First-principles data

GeTe (Pnma), (100) surface, 12.0 Å film by PBE+SOC (remark: doubtful: it includes the strain energy of another functional's geometry) -> surface energy 0.14 J/m2
MgCrPCl (Pmm2) by DFT (PBEsol) -> volume 22.1 Å³/atom
HfGe₃Si₄O₁₆ (P1) by MACE-MPA-0 (machine-learned potential) -> volume 17.3 Å³/atom
ordered Ge₀.₃₇₅Sn₀.₆₂₅ (Cm) by DFT (PBEsol) -> density of states within about 0.4 eV of the Fermi level 0.095 states/eV per atom
FeCoPtNi₉ (P3m1) by LAK (remark: doubtful: it includes the strain energy of another functional's geometry) -> formation energy -0.07 eV/atom
MgCd₅Te₆ (P3m1), substitutional zinc impurity at the cadmium site (site 4 of 5), 1/15 substitution by r2SCAN meta-GGA -> substitution energy 0.08 eV
ordered Mg₀.₇₅Zn₀.₂₅O (P4/mmm), substitutional nitrogen impurity at the oxygen site (site 3 of 3), (001)-oriented, in-plane biaxial strain of +1.6%, 1 of 16 sites doped by DFT (PBE) -> lattice constant a 4.341 Å, lattice constant c 4.211 Å, mean distance from the doped site to its 6 nearest neighbours 2.124 Å, change in volume per atom -0.332 %
H2FeO2 (P-3m1), sheet, 2 layers by r2SCAN+rVV10 -> largest spin moment on one atom 3.673 μB
BiSbTe3 (Cm), sheet, 2 layers by PET-MAD-S 1.6+D3(BJ) (machine-learned potential) -> cleavage energy 0.33 J/m2
In2O3 (C2/c), (001) surface, 5.3 Å film by DFT (PBEsol) -> mean distance to the nearest neighbour 2.031 Å, distance between the film's outermost nuclei 4.573 Å, shortest distance between two atoms 1.961 Å
HfTiN₂Cl₂ (P2₁/m), freestanding sheet, 1 layer thick by rSCAN -> calculated band gap 1.44 eV
AlBN₂(11-20) surface (P3m1), 10.0 Å thick by r2SCAN meta-GGA -> ionization potential 5.18 eV
Sc3InN4 (R-3m), (11-20) surface, 4.9 Å film by DFT (PBE) -> mean distance to the nearest neighbour 2.188 Å, distance between the film's outermost nuclei 3.497 Å, shortest distance between two atoms 2.098 Å
W3MoS8 (Pmm2), Sb substituting for S (site 1 of 4), 1 in 16 by PBE+rVV10L (remark: doubtful: it includes the strain energy of another functional's geometry) -> substitution energy 2.73 eV
ordered Pd₃Zn₀.₅Hg₀.₅ (P-6m2), neutral antisite zinc on the palladium sublattice (site 2 of 2), simulation box of 24 atoms by DFT (PBE) (remark: doubtful) -> density of states within about 0.4 eV of the Fermi level 0.698 states/eV per atom
IrCoSi₂(001) surface (P2₁), 13.7 Å thick by DFT (PBE) (remark: doubtful: it includes the strain energy of another functional's geometry) -> surface energy 1.45 J/m2
KF (Fm-3m) by DFT (PBEsol) -> volume 18.7 Å³/atom [measured: volume 19.11 Å³/atom (diffraction)]
bcc Mg by DFT-LDA -> density of states within about 0.4 eV of the Fermi level 0.419 states/eV per atom, elastic constant C11 38.05 GPa, elastic constant C12 39.83 GPa, elastic constant C44 33.61 GPa
W3Ge2Si4 (C2/m), (110) surface, 7.6 Å film by DFT (PBEsol) -> density of states within about 0.2 eV of the Fermi level 0.468 states/eV per atom
3R-NbS₂, freestanding sheet, 1 layer thick by DFT (PBE) -> density of states within about 0.2 eV of the Fermi level 0.868 states/eV per atom
Bi₄Sb₂Te₃S₆, freestanding sheet by r2SCAN meta-GGA (remark: doubtful: it includes the strain energy of another functional's geometry) -> formation energy -0.26 eV/atom
La₂NiS₄(100) surface (I4/mmm), 9.4 Å thick by DFT (PBE) -> mean distance to the nearest neighbour 2.537 Å, distance between the film's outermost nuclei 7.645 Å, shortest distance between two atoms 2.156 Å
AuCu3-type LaPd₃(111) surface, 9.6 Å thick by r2SCAN meta-GGA -> calculated band gap 0.00 eV [measured: bulk LaPd3 (Pm-3m): band gap 0 eV (a metal, no gap)]
TiMoAl₆ (C2/m), substitutional lead impurity at the molybdenum site, 1/6 substitution by DFT (PBEsol) -> substitution energy 4.13 eV